When GeS<sub>4</sub>Sn [P2/m] is calculated with PBE+D3(BJ), the formation energy is -0.44 eV/atom.

We ran HSE06@PBE on a sheet of 4H-SnS2 [P63mc] (1 layer) and found that its electron affinity is 4.95 eV. Measurements on SnS2 (P-3m1) find an electron affinity of 4.24 eV.

When an Al<sub>Ge</sub> center in GeN<sub>4</sub>Si<sub>2</sub> [P2<sub>1</sub>/m] (1 of 4 replaced) is calculated with GGA-PBEsol, the substitution energy is -1.01 eV.

When a (001) film of AgTi<sub>2</sub> (thickness ≈ 12 Å) is calculated with GGA-PBE, the work function is 4.03 eV.

When a CdMgS<sub>2</sub>(11-20) slab [P3m1] (6.2 Å thick film) is calculated with PET-OMAD-S (machine-learned potential), the surface energy is 0.50 J/m2.

We ran rev-vdW-DF2 on MoSeTe [P-3m1] and found that its lattice constant a is 3.419 Å and its lattice constant c is 13.57 Å.

When the (11-20) surface of GaTaC2 [R3m] (3.4 Å film) is calculated with GGA-PBE, the surface energy is 1.75 J/m2.

We ran GGA-PBE on InS<sub>8</sub>Zn<sub>7</sub> [Cm] (closely spaced impurity pair) (remark: doubtful: it includes the strain energy of another functional's geometry) and found that its interaction energy of the pair (negative for attraction) is -0.282 eV.

We ran LAK on the (001) surface of LiI [Fm-3m] (5.9 Å film) (remark: doubtful: it includes the strain energy of another functional's geometry) and found that its surface energy is 0.07 J/m2.

When the (11-20) surface of ferroelectric LiTaO3 [R3c] (5.2 Å film) is calculated with r²SCAN+rVV10, the ionization potential is 6.59 eV.

When a P<sub>Se</sub> center in HfS<sub>5</sub>SeSn<sub>2</sub> [P3m1] (1 of 4 replaced) is calculated with PBE+D3(BJ), the lattice constant a is 3.653 Å, the lattice constant c is 17.65 Å, the mean distance from the doped site to its 3 nearest neighbours is 2.616 Å and the change in volume per atom is -0.602 %.

When a γ-NOTa(110) slab (7.4 Å thick film) is calculated with GGA-PBEsol, the ionization potential is 6.51 eV.

We ran r²SCAN on the (11-20) surface of In3Al2P2As3 [R3m] (8.3 Å film) and found that its ionization potential is 5.51 eV.

When a Ni<sub>3</sub>Pd(100) slab [Pmmn] (6.2 Å thick film) is calculated with GGA-PBEsol, the density of states within about 0.2 eV of the Fermi level is 1.988 states/eV per atom, the spin polarisation near the Fermi level is -82.81 % and the largest spin moment on one atom is 0.778 μB.

When the (11-20) surface of η-Hf3N2 [R-3m] (8.0 Å film) is calculated with r²SCAN, the density of states within about 0.2 eV of the Fermi level is 0.552 states/eV per atom.

When rocksalt GaN [Fm-3m] is calculated with HSE, the calculated band gap is 1.61 eV. Experimentally, GaN (phase not stated) has a band gap of 3.4 eV (direct, approximate).

We ran MACE-MPA-0 (machine-learned potential) on the (100) surface of In2GaAs2Sb [Imm2] (8.6 Å film) and found that its surface energy is 0.44 J/m2.

We ran AM05 on an AlCu<sub>2</sub>O<sub>4</sub>Sc(11-20) slab [P-3m1] (7.5 Å thick film) and found that its calculated band gap is 1.82 eV.

When VPt3 [Pm-3m] is calculated with SevenNet-l3i5 (machine-learned potential), the formation energy is -0.45 eV/atom. As measured, VPt3 (I4/mmm) has a formation enthalpy of -110 kJ/mol (direct synthesis calorimetry at 1473 K).

When a neutral Se vacancy (site 1 of 2) in Pb4Se3Te [R-3m] (32-atom cell, from the pure elements) is calculated with GGA-PBEsol, the formation energy is 2.24 eV.

When a neutral V<sub>Ge</sub> center (site 2 of 2) in Ge<sub>3</sub>Si<sub>5</sub> [Amm2] (periodic cell with 32 atoms) is calculated with r²SCAN, the mean outward shift of the defect site's first shell of neighbours is -0.622 Å and the largest shift of a host atom is 2.206 Å.

When a PdSiTi<sub>4</sub>(11-20) slab [P-6m2] (6.7 Å thick film) is calculated with GGA-PBEsol, the work function is 4.19 eV.

When a CuPt-ordered GaInSb<sub>2</sub>(11-20) slab (9.1 Å thick film) is calculated with r²SCAN, the electron affinity is 3.91 eV.

When a neutral V<sub>Nb</sub> center in NbS<sub>4</sub>W [P-6m2] (24-atom supercell, referenced to the pure elements) is calculated with DFT-LDA (remark: doubtful: it includes the strain energy of another functional's geometry), the formation energy is 5.86 eV.